Calculated properties

BaS2 (barium disulfide) (C2/c, no. 15); DFT (PBE); shortest nearest-neighbor distance: 2.134 Å
GeBi2Se2Te2 (R3m, no. 160), ultrathin sheet, 1 layer; DFT (LDA) (remark: doubtful); IP: 5.23 eV
ordered Sn0.25Ge0.25Si0.5O2 (P1, no. 1); rigid-ion Morse (force field); Voigt–Reuss–Hill shear modulus: 18.60 GPa; modulus of elasticity (Hill average): 16.86 GPa; maximum phonon frequency at Γ (simulation cell): 1062 1/cm
MoRu (P-6m2, no. 187), (11-20) face, 8.2 Å film; BLYP; average DOS within approximately ±0.2 eV of the Fermi level: 0.971 states/eV per atom
tetragonal chromium monoboride; MACE-MPA-0 (machine-learned potential); volume: 8.2 Å³ per atom; vs observed: CrB (Cmcm): volume 8.55 Å³/atom (diffraction)
TiSiC2 (P3m1, no. 156), (11-20) face, 4.9 Å film; DFT (PBEsol); IP: 4.31 eV
Ni2Cu3 (C2/m, no. 12), (100) face, 3.6 Å film; DFT (PBEsol); average nearest-neighbor distance: 2.377 Å; distance between the top and bottom atomic planes of the slab: 2.405 Å; shortest nearest-neighbor distance: 2.293 Å
Ba2YNbO6 (barium yttrium niobate), (110)-oriented film, about 9 Å thick, with Te for the outermost O; DFT (PBEsol); average nearest-neighbor distance: 2.286 Å; thickness excluding van der Waals radii: 10.67 Å; distance from a substituent to the closest unsubstituted atom of the slab: 2.792 Å
RuZnB4 (Pmm2), (110) surface, 9.8 Å film; DFT (PBE); WF: 4.26 eV
Ta4Nb4C7P (Imm2); DFT (PBE); average DOS within approximately ±0.4 eV of the Fermi level: 0.686 states/eV per atom; ΔE_mix vs. Pmm2 TaNbP2 and Pmm2 TaNbC2: 71.93 meV per atom
Ti2CN (Imm2); DFT (PBE); length of lattice vector a: 2.966 Å; b-axis length: 5.414 Å; cell length c: 5.141 Å
InGa2AsP2 (Cc); r²SCAN0; computed energy band gap: 2.65 eV
ordered HgS0.5Se0.5 (P3m1, no. 156), (11-20) face, 8.5 Å film; PBE+D3; IP: 5.56 eV
Hf2Zr2SnS10 (P-3m1), neutral Sn-on-Zr antisite, 45-atom cell; HSE06@PBE; computed energy gap between occupied and unoccupied states: 1.219 eV
beta-mercury(II) sulfide, Li_Hg center, 1 in 16; DFT (r2SCAN) (remark: doubtful); ΔE_sub: -1.39 eV
zinc-blende CdS (F-43m), (110) surface, 6.2 Å film; WC; computed energy band gap: 1.80 eV; vs observed: bulk CdS (zincblende, F-43m): band gap 2.53 eV (300 K, direct)
Ga7Te10 (R32, no. 155), Sb_Te center (site 2 of 5), 1 in 20; DFT (PBE); ΔE_sub: 0.66 eV
Ba2IrO4 (I4/mmm); SevenNet-l3i5 (machine-learned potential); volume: 16.0 Å³ per atom
In2Ga4P3Sb3 (Pmm2), Mg substituting for Ga (next to 4 Sb), 1 in 8; DFT (PBEsol); ΔE_sub: 0.12 eV
VSSe (P3m1, no. 156), ultrathin sheet, 1 layer; DFT (LDA) (remark: doubtful); average DOS within approximately ±0.2 eV of the Fermi level: 0.887 states/eV per atom
In2S3 (diindium trisulfide) (R-3c, no. 167), (10-11) face, 11.0 Å film; PBE+D3; IP: 6.33 eV
Si3Ge3N8 (Pm), Bi substituting for Ge (site 2 of 3), 1 in 6; PW91 (remark: doubtful); total magnetic moment per cell: 0.500 Bohr magnetons; largest local magnetic moment (spin contribution): 0.093 Bohr magnetons
Fe6PtNi (P-6m2); revTPSS; average DOS within approximately ±0.4 eV of the Fermi level: 1.044 states/eV per atom; spin polarization ratio near the Fermi energy: -67.96 %; largest local magnetic moment (spin contribution): 2.747 Bohr magnetons
ordered Sc0.6In0.2Al0.2N (I4mm, no. 107), (110) face, 4.4 Å film; SevenNet-l3i5 (machine-learned potential); surface energy: 0.82 J/m2
body-centered cubic columbium; DFT (PBEsol); length of lattice vector a: 3.271 Å; theoretical density: 8.820 g/cc; average nearest-neighbor distance: 2.832 Å; shortest nearest-neighbor distance: 2.832 Å; vs observed: a = 3.301 Å (bcc, 298 K), density 8.57 g/cm³ (cubic, 298 K)
ordered In0.5Al0.5N (P3m1, no. 156), (11-20) face, 5.0 Å film; DFT (PBE); conduction band minimum below the vacuum level: 4.44 eV
Pt4SSe6Te (P3m1), Bi substituting for Se (site 3 of 6), 1 in 24; DFT (r2SCAN); average DOS within approximately ±0.4 eV of the Fermi level: 0.252 states/eV per atom
zinc blende boron monophosphide (F-43m, no. 216), Ge_P center, 1 in 27; DFT (PBE) (remark: doubtful: the moment doesn't fit the electron count, so bands are partly filled on this k-mesh); computed widest gap in the density of states around EF: 1.052 eV; computed energy gap between occupied and unoccupied states: 0.000 eV; vs observed: undoped BP (F-43m): band gap 2.0 eV (300 K)
LuZrPt2Au2 (Cm, no. 8); SevenNet-l3i5 (machine-learned potential); B0: 142 GPa
CsCl-type MgPd (Pm-3m), neutral Pd vacancy, 32-atom cell, Mg-rich; DFT (PBEsol); formation energy: 0.10 eV
TaMoSe4 (P-6m2, no. 187), under -0.75% of biaxial strain in the (0001) plane; DFT (LDA); average DOS within approximately ±0.4 eV of the Fermi level: 0.374 states/eV per atom
SnSbPS6 (R3, no. 146), Ga_Sn center, 1 in 4; r²SCAN+D3(BJ)-ATM (remark: doubtful); total magnetic moment per cell: 0.314 Bohr magnetons; largest local magnetic moment (spin contribution): 0.015 Bohr magnetons